Formula & Symmetry & System & Theory & Remark & Result & lab value \\
\hline
NiAs-type scandium monotelluride & - & Bi atom occupying a Sc lattice site, substituted fraction x = 1/18 & BEEF-vdW & - & density of states within about 0.4 eV of the Fermi energy 0.870 states/eV per atom & - \\
Sc$_5$As$_2$Se$_2$ & Cmce, orthorhombic & vanadium atom occupying a Sc lattice site (next to 4 As and 2 Se), substituted fraction x = 1/20 & r²SCAN & - & a-axis length 13.47 Å; cell parameter along the b axis 7.185 Å; lattice constant c 7.190 Å; doped-site bond distance d$_{avg}$, averaged over the 6 nearest neighbours 2.697 Å; relative variation of the volume per atom -1.304 % & - \\
AlB$_5$N$_6$ & P3m1, trigonal & - & RS-DDH & - & calculated maximum bandgap in the neighbourhood of the Fermi energy 5.090 eV; calculated gap between the highest occupied and lowest unoccupied levels 5.090 eV & - \\
Ga4N3P & I-42m & C substituting for N (site 2 of 2), 8.33% C & DD-RSH-CAM & - & calculated gap between the highest occupied and lowest unoccupied levels 0.000 eV; net spin magnetisation per cell 1 μ_B; largest atomic spin magnetic moment 0.342 μ_B & - \\
lutetium cobalt oxide perovskite & Pnma, orthorhombic & - & GGA-PBEsol & - & calculated bandgap 0.4 eV & - \\
In4AlP4Sb & I-4m2 & Se substituting for P (next to 4 In), 1 in 12 & PET-OMat-S (machine-learned potential) & - & ΔE$_{sub}$ -0.3 eV & - \\
NbCoAl$_5$ & P4/mmm, tetragonal & neutral Co-on-Al antisite (11-fold site), 28-atom supercell, referenced to the pure elements & PET-OMat-S (machine-learned potential) & - & formation enthalpy 0.1 eV & - \\
B11 TiAu & P4/nmm & - & HISS & - & density of states within about 0.4 eV of the Fermi energy 0.350 states/eV per atom & - \\
Pd$_2$Al & Pnma, orthorhombic & - & r2SCAN+rVV10 & - & density of states within about 0.4 eV of the Fermi energy 0.352 states/eV per atom & - \\
La3Ni3Ge2 & Cmcm & - & BEEF-vdW & - & density of states within about 0.4 eV of the Fermi energy 0.812 states/eV per atom & - \\
CuMnTe2 & P-4m2 & Cd substituting for Mn, 25% Cd & GGA-PBEsol & doubtful: the smearing may have much effect on the result & net spin magnetisation per cell 11.01 μ_B & - \\
Sb2AsS2 & C2/m & - & HSE06+D3 & - & cell volume per atom 24 A^3/atom & volume 24.04 Å³/atom (diffraction) \\